Simulation summary

InAs in Pa-3 | DFT (PBEsol) | G_H 26.62 GPa | Young's modulus E in the Hill approximation 68.78 GPa | elastic modulus C11 89.05 GPa | elastic modulus C12 38.16 GPa | elastic modulus C44 27.43 GPa | Poisson's ratio ν_H in the Hill approximation 0.292 [experiment: InAs (F-43m): shear modulus = 29.5 GPa (isotropic average of measured elastic constants), Young's modulus = 76 GPa (polycrystal), Poisson's ratio = 0.28 (polycrystal)]
CsMg₄Bi₃ in P4/mmm | DFT (r2SCAN) | calculated band gap 1.03 eV
WAlO4 in Immm | DFT (PBEsol) | cell volume per atom 10.2 Å³ per atom [experiment: WAlO4 (C2/m): volume = 9.78 Å³/atom (diffraction)]
SnGe₂ in P6₂22 | MS1 | cell volume per atom 21.1 Å³ per atom
Ru11Si5 in Pm-3m | r2SCAN+rVV10 | cell volume per atom 13.0 Å³ per atom
LaY2Co2B2O3 in I4/mmm | DFT (PBEsol) | ΔE_f -1.91 eV atom⁻¹
B2 IrAl, external pressure of 4 GPa | vdW-DF-cx (remark: without LO-TO splitting) | highest Γ-point phonon frequency 303 cm^-1
Li₃PSSe₃ in Cm | DFT (PBEsol) (remark: without LO-TO splitting) | highest Γ-point phonon frequency 509 cm^-1
AgGa₂S₃Cl in Cm | AK13 (remark: doubtful) | hole effective mass m_h* harmonically averaged over directions 1.063 m₀
tetragonal trinickel phosphide, uniaxial strain ∥ [001]: -2.4% | MS2 | density of electronic states g(E) within roughly 0.4 eV on either side of the Fermi level 0.636 states/eV per atom
Mn₂Co₃Sn in Cmmm | optPBE-vdW (remark: doubtful: it includes the strain energy of another functional's geometry) | ΔE_f 0.02 eV atom⁻¹
RbSeO2F in P21/m | SevenNet-0 (machine-learned potential) | G_H 6.49 GPa | Young's modulus E in the Hill approximation 16.15 GPa | Poisson's ratio ν_H in the Hill approximation 0.243 | longitudinal wave velocity of the polycrystalline aggregate 2.451 km/s | polycrystalline shear wave velocity 1.427 km/s | Debye temperature Θ_D from the average sound velocity 167.1 K
Ba₂Cu₂ZnO₂S₂ in I4/mmm | r2SCAN0 | calculated band gap 3.00 eV
Au4Co3IrTe8 in R-3m | hybrid DFT (HSE06) (remark: doubtful: it includes the strain energy of another functional's geometry) | ΔE_f -0.19 eV atom⁻¹
FePt2Ni in P4/mmm | DFT (PBEsol) | cell volume per atom 13.1 Å³ per atom
LaY₃Si₄ in Cm, Cm-ordered, unlike-pair fraction 44% | hybrid DFT (HSE06) (remark: doubtful: it includes the strain energy of another functional's geometry) | ΔE_f -0.86 eV atom⁻¹
Ca₅Cd₄Al in P4/mmm | DFT (PBEsol) | bulk modulus B 36 GPa
Zn₂LaBiO₆ in R3̄, shear strain of +1.8% between the [112̄0] and [11̄00] directions | N12 (remark: doubtful) | hole effective mass m_h* harmonically averaged over directions 1.735 m₀
PS₂ in C2/m | rev-vdW-DF2 | cell volume per atom 19.1 Å³ per atom
Cd₄Te₃Se in P4̄3m, +1.6% equibiaxial strain in (001) | DFT (PBEsol) | electron effective mass m* 0.05 m₀
MoVSeTe₃ in P3m1 | rVV10 | ΔE_f -0.30 eV atom⁻¹
LiCa2RuO6 in I4/m, +0.8% uniaxial strain along [110] | DFT (r2SCAN) | net magnetic moment μ 0.10 μB per atom
Pb₂PdO₃ in Immm | DFT (PBEsol) | density of electronic states g(E) within roughly 0.2 eV on either side of the Fermi level 0.146 states/eV per atom | G_H 31.71 GPa | Young's modulus E in the Hill approximation 86.53 GPa | Poisson's ratio ν_H in the Hill approximation 0.365 | longitudinal wave velocity of the polycrystalline aggregate 3.889 km/s | polycrystalline shear wave velocity 1.795 km/s
Hf₃Zr₂Se₇Te₃ in P3m1 | vdW-DF-C09 (remark: doubtful: it includes the strain energy of another functional's geometry) | ΔE_f -1.24 eV atom⁻¹
CsNa2TaSe3O in Cm, at 3 GPa | G0W0+BSE | binding energy of the lowest Q = 0 exciton 0.919 eV | optical gap (lowest bright exciton) 3.885 eV | refractive index at 589 nm including excitonic effects 2.206
Sr₃Mg₂Ag₂Bi₄ in P3̄m1 | DFT (r2SCAN) | G_H 24.91 GPa | Young's modulus E in the Hill approximation 61.80 GPa | elastic modulus C11 86.65 GPa | elastic modulus C12 33.80 GPa | elastic modulus C13 18.47 GPa | elastic modulus C33 55.69 GPa
HfZrTi₂Mn₂Ru₂ in P4̄m2 | DFT (r2SCAN) (remark: doubtful) | ΔE_f -0.38 eV atom⁻¹
In₂Sb₇ in P3̄1m | DFT (PBEsol) (remark: doubtful) | density of electronic states g(E) within roughly 0.2 eV on either side of the Fermi level 0.564 states/eV per atom
Ga₂CuAgO₄ in P6̄m2 | DFT (PBEsol) (remark: without LO-TO splitting) | highest Γ-point phonon frequency 725 cm^-1
chlorine in Pbca | r2SCAN+D3(BJ) | electron effective mass m* 1.83 m₀
Zn₂Sb₂O₇ in C2/m, uniaxial strain ∥ [001]: -1.2% | DFT (PBEsol) | calculated lowest direct band-gap energy E_dir 1.725 eV
FePd₄In₅ in P4/mmm | SevenNet-l3i5 (machine-learned potential) | elastic modulus C44 29.10 GPa | Poisson's ratio ν_H in the Hill approximation 0.455